At the PBE level, HfTiN (Pmn21) (+1.2% uniaxial strain along [010]) shows a longest center-to-vertex distance in the Hf coordination polyhedron of 2.238 Å and a mean lateral strain ε_lat of -0.485 %.

At the LDA level, ordered GaTe₀.₂₅Se₀.₇₅ (P3m1) shows a V/N of 25.2 Å3/atom.

According to LDA, ordered Mg₀.₅Cd₀.₅Se₀.₅Te₀.₅ (P3m1) has a theoretical bandgap of 0.66 eV.

At the PET-MAD-S 1.6+D3(BJ) (machine-learned potential) level, ordered In₀.₅Ga₀.₅Sb (Cm) (Cm order with 54% unlike pairs) shows a Voigt–Reuss–Hill shear modulus of 24.29 GPa, an E_VRH of 61.98 GPa, a maximum phonon frequency at Γ (simulation cell) of 207.6 1/cm and a relative energy vs. P3m1 ordering of -3.015 meV per atom.

At the PBEsol level, ErReNi₄ (F4̄3m) (remark: doubtful) shows a V/N of 12.8 Å3/atom.

In experiments on unstrained SnO2 (rutile, P42/mnm), the highest zone-centre phonon is 777 cm⁻¹ (single crystal, B2g mode). At the PBEsol level, SnO₂ (P4₂/mnm) (on the lattice of WO2) (remark: without LO-TO splitting) shows a highest Γ-point phonon frequency of 836 1/cm.

At the PBE level, antifluorite Rb₂Te (Fm3̄m) shows a theoretical direct gap Eg,dir of 2.109 eV.

At the PBEsol level, ordered AlP₀.₂₅Sb₀.₂₅As₀.₅ (I4̄) shows a lowest zone-centre optic mode frequency (negative when imaginary) of 87.43 1/cm.

In the lab, unstrained MnCoGe (P63/mmc) shows a = 4.067, c = 5.284 Å (neutron diffraction). According to PBE, Ni2In-type MnCoGe (+0.8% biaxial strain in the (0001) plane) has a cell parameter a of 4.113 Å, a c-axis lattice parameter of 5.102 Å, a mass density of 8.287 g cm⁻³, an average nearest-neighbor distance of 2.433 Å, a shortest Mn nearest-neighbour distance of 2.551 Å and a longest center-to-vertex distance in the Mn coordination polyhedron of 2.695 Å.

At the GLLB-SC level, HfCl₄ (P2/c) (-3% uniaxial strain along [001], other dimensions held) shows a theoretical direct gap Eg,dir of 6.357 eV.

At the AM05 level, CaBi₂SnO₆ (R3̄) (-1.5% biaxial strain in the (0001) plane) shows a V/N of 14.7 Å3/atom.

According to PBE, Dion–Jacobson layered perovskite CsLaNb₂O₇ (-2% uniaxial strain along [100]) has a mh* (harmonic average over directions) of 1.493 m_0, a strain energy of 4.249 meV per atom and an applied uniaxial stress (σ > 0 for tension) of -4.024 GPa.

As measured, ScLaO3 (Pnma) has a band gap of 6.0 eV (onset of optical conductivity). According to PBEsol, ScLaO₃ (R3c) has a theoretical bandgap of 4.18 eV.

At the PET-MAD-S 1.6 (machine-learned potential) level, ordered Ga₀.₅Al₀.₅As₀.₅Sb₀.₅ (P3m1) shows a Voigt–Reuss–Hill shear modulus of 32.46 GPa, an E_VRH of 81.66 GPa, a stiffness matrix element C11 of 99.41 GPa, a stiffness matrix element C12 of 36.12 GPa, a stiffness matrix element C13 of 27.35 GPa and a stiffness matrix element C33 of 127.0 GPa.

At the LDA level, ordered Ga₀.₅Al₀.₅P (R3m) shows a stiffness matrix element C33 of 178.8 GPa, a stiffness matrix element C44 of 46.29 GPa, a Voigt-Reuss-Hill Poisson ratio ν_VRH of 0.254, a HV (empirical estimate) of 7.930 GPa, a longitudinal acoustic velocity (polycrystalline average) of 6.932 km/s and a polycrystalline transverse sound velocity of 3.980 km/s.

According to PBEsol, ordered Mg₀.₇₅Zn₀.₂₅O (C2/m) has a theoretical direct gap Eg,dir of 3.630 eV.

At the MACE-MPA-0 (machine-learned potential) level, ordered Hf₀.₅Zr₀.₅GeO₄ (C222) (remark: without LO-TO splitting) shows a highest Γ-point phonon frequency of 800 1/cm.

According to vdW-DF-cx, MnFe₂ (C2/m) (-0.75% uniaxial strain along [100]) (remark: doubtful) has a magnetic moment per atom of 0.00 Bohr magnetons per atom.

At the PET-MAD-S 1.6 (machine-learned potential) level, ordered Ta₀.₂₅Nb₀.₇₅As₀.₅P₀.₅ (Pmm2) (-3.6% biaxial strain in the (001) plane) shows a strain energy of 44.38 meV per atom and an average in-plane normal stress (+ tensile, − compressive) of -12.44 GPa.

According to PBE0@PBE, Cd₃Mg₃SeTe₅ (Cm) has a theoretical direct gap Eg,dir of 2.669 eV.

At the MS2 level, MgZn₂O₃ (P3m1) (remark: doubtful: it includes the strain energy of another functional's geometry) shows a heat of formation of -1.79 eV per atom.

At the rev-vdW-DF2 level, Ge₂SbGaTe₅ (P3m1) (+0.75% biaxial strain in the (0001) plane) shows a cell parameter a of 4.223 Å, a c-axis lattice parameter of 16.64 Å, a mass density of 6.298 g cm⁻³, an average nearest-neighbor distance of 2.935 Å, a shortest Sb nearest-neighbour distance of 3.008 Å and a longest center-to-vertex distance in the Sb coordination polyhedron of 3.193 Å.

At the r2SCAN+SOC level, TaSi₃C₄ (P3m1) shows a DOS near EF (about ±0.2 eV) of 0.281 states/eV per atom.

At the PBEsol level, a 2D sheet of ordered In₀.₅Ga₀.₅Se (+4% biaxial strain in its plane) shows a theoretical bandgap of 0.95 eV.

At the PBE level, ScGeSbTe₄ (Cccm) shows a relative energy vs. I4̄m2 ordering of 13.12 meV per atom.

According to LDA, Zn₃SeTe₂ (P3m1) has a V/N of 25.9 Å3/atom.

According to MACE-MPA-0 (machine-learned potential), CoNi₂Si₆ (Immm) has a V/N of 13.2 Å3/atom.

According to HSE06, SnPb₃Te₄ (Pm3̄m) has a theoretical bandgap of 0.21 eV.

At the MACE-MPA-0+D3(BJ) (machine-learned potential) level, Zr₂TiS₃Se₃ (P3m1) shows a bulk modulus B0 of 41 GPa.

Experiment gives La (P63/mmc) a bulk modulus of 24.3 GPa (300 K). At the PBEsol level, double hexagonal close-packed La (started as P63/mmc) shows a bulk modulus B0 of 27 GPa.

In experiments on NaBr (rock-salt, Fm-3m) at ambient pressure, the band gap is 7.5 eV (approximate). According to PBE, rock-salt NaBr (Fm3̄m) (at 4 GPa) has a theoretical bandgap of 4.51 eV.

According to r2SCAN, zinc-blende CdTe (F-43m) (+1% uniaxial strain along [001], other dimensions held) has a strain energy of 0.364 meV per atom and an applied uniaxial stress (σ > 0 for tension) of 0.510 GPa.